Simulation summary

crystal, symmetry, experiment, theory, atomic volume [Å^3/atom]
VPt3, P63/mmc, VPt3 (Pm-3m): volume 14.49 Å³/atom (diffraction), r²SCAN, 14.7